Calculated properties

A15 V3Ir, As at the Ir position, on 1 of 8 sublattice sites | HSE06 (remark: doubtful: it includes the strain energy of another functional's geometry) | substitution energy E_sub: 0.89 eV
CsNiI3 (space group P63/mmc, No. 194), (10-10) surface, 6.8 Å thick film | r2SCAN (remark: not the ground state) | valence band maximum below the vacuum level: 4.97 eV
SnSeTe (space group Pnma), Sb substituting for Sn, 1 in 8 | PBEsol+D3(BJ) | mean density of states in a window of roughly ±0.4 eV centred on E_F: 0.312 states/eV per atom
lead monoxide (PbO) (space group P63mc, No. 186), 2D sheet, layer count 4 | rVV10 | cleavage energy: 0.40 J/m2
Rh4Co (space group C2/m) | WC | net magnetic moment μ: 0.36 μB per atom
NiAgS4 (space group P2/c, No. 13), neutral S-site vacancy (site 2 of 2), periodic cell with 24 atoms | HSE06 | mean density of states in a window of roughly ±0.4 eV centred on E_F: 0.304 states/eV per atom
CuCd2GaS4 (space group Cm, No. 8), (0 1 0) surface, 9.7 Å thick film | HSE03 | electron affinity (EA): 3.85 eV
KLiRhF6 (space group P312) | SevenNet-0 (machine-learned potential) | stiffness matrix element C44: 12.60 GPa | ν_H: 0.319 | longitudinal wave speed c_L in a polycrystal: 3.635 km/s | polycrystalline transverse sound velocity: 1.874 km/s | Debye temperature from elastic constants: 249.0 K
CaFeO2Cl (space group C2/m), (100) surface, 4.7 Å film | r2SCAN (remark: not the ground state) | E_surf: 0.76 J/m2
Mg3TiRh4 (space group P4/mmm), Au substituting for Rh, 1 in 16 | r2SCAN | a-axis lattice constant: 4.355 Å | c: 6.208 Å | mean dopant–neighbour distance over the 14 closest atoms: 2.880 Å | change in average atomic volume: 0.868 %
ordered LaTa2Si0.5Ge1.5C (space group I4mm, No. 107) | PET-MAD-S 1.6 (machine-learned potential) | G_Hill: 83.98 GPa | Hill-averaged Young's modulus: 209.2 GPa | Γ-point frequency of the computational cell's topmost phonon branch: 731.9 cm-1 | ΔE_mix vs. P4/mmm LaTa2Si2C and P4/mmm LaTa2Ge2C: -1.559 meV per atom | ν_H: 0.245 | longitudinal wave speed c_L in a polycrystal: 5.017 km/s
Ti4AlSnC2 (space group P-6m2, No. 187), (11-20) surface, 6.2 Å thick film | HSE06 | calculated band gap: 0.00 eV
VRh (space group Cmmm, No. 65) | r2SCAN+SOC | atomic volume: 13.4 A^3/atom [experiment: VRh (P4/mmm): volume = 13.58 Å³/atom (diffraction)]
PtAlO4 (space group I41md, No. 109), S at the O position (next to 2 Al and 1 Pt), on 1 of 16 sublattice sites | N12 | mean density of states in a window of roughly ±0.4 eV centred on E_F: 0.447 states/eV per atom
MnCoNi2 (space group I4/mmm, No. 139) | PBEsol | net magnetic moment μ: 1.20 μB per atom
Zr4GeSi (space group P4/mcc), neutral H interstitial, 24-atom cell | LDA | mean density of states in a window of roughly ±0.4 eV centred on E_F: 0.536 states/eV per atom
KLi2F3 (space group I4/mmm, No. 139), (1 0 0) surface, 3.8 Å thick film | N12-SX | valence band maximum below the vacuum level: 8.57 eV
Ag2CdSiS2Se2 (space group Fmm2, No. 42), (1 1 0) surface, 14.1 Å thick film | PBEsol+D3 | electron affinity (EA): 5.15 eV
ordered YCuGe0.5Sn0.5 (space group P3m1, No. 156), neutral Cu-site vacancy (7-fold site), relative to the pure elements, supercell of 24 atoms | BEEF-vdW (remark: doubtful: it includes the strain energy of another functional's geometry) | ΔE_f: 0.71 eV
rhombohedral barium bismuth oxide (space group R-3, No. 148), Sr at the Bi position (site 2 of 2), on 1 of 8 sublattice sites | r2SCAN+SOC | calculated widest gap in the density of states around E_F: 0.364 eV | calculated HOMO-LUMO energy gap ΔE_HL: 0.000 eV
Y3Pd2Sn3 (space group P31m), Cd substituting for Pd, 1 in 6 | PBEsol (remark: doubtful: this method may have relaxed the cell to another structure than the given one) | mean density of states in a window of roughly ±0.4 eV centred on E_F: 0.514 states/eV per atom
ZrTi2In5 (space group I4/mmm), neutral Zr-on-In antisite (next to 6 In, 4 Ti and 2 Zr), 32-atom cell | BEEF-vdW | mean density of states in a window of roughly ±0.4 eV centred on E_F: 0.685 states/eV per atom
MgCuP (space group F-43m, No. 216), (1 1 0) surface, 10.2 Å thick film | N12-SX (remark: doubtful: it includes the strain energy of another functional's geometry) | E_surf: 0.82 J/m2
AuSn4Sb2 (space group C2/m), (100) surface, 11.9 Å film | r2SCAN | E_surf: 0.37 J/m2